{"formula": "C2H2N6O4", "sg": "No. 14", "case": "pressurized to 1.5 GPa", "xc": "HSE06+D3(BJ)", "atomic volume [A^3/atom]": 10, "lab value": "C2H2N6O4 (P21/c) at ambient pressure: volume = 11.47 Å³/atom (293 K, diffraction)"}
{"formula": "MoPt", "sg": "Pmma", "case": "+3% biaxial strain in the (001) plane", "xc": "r2SCAN", "longest Pt bond length in the first coordination shell [Å]": 2.824, "out-of-plane strain normal to (001) [%]": -2.025}
{"formula": "Pd2IrGe4", "sg": "No. 2", "xc": "PET-MAD-S 1.6 (machine-learned potential)", "atomic volume [A^3/atom]": 17}
{"formula": "Ga9Cr2Ca", "sg": "No. 191", "xc": "PBE", "E_f [eV/atom]": -0.1}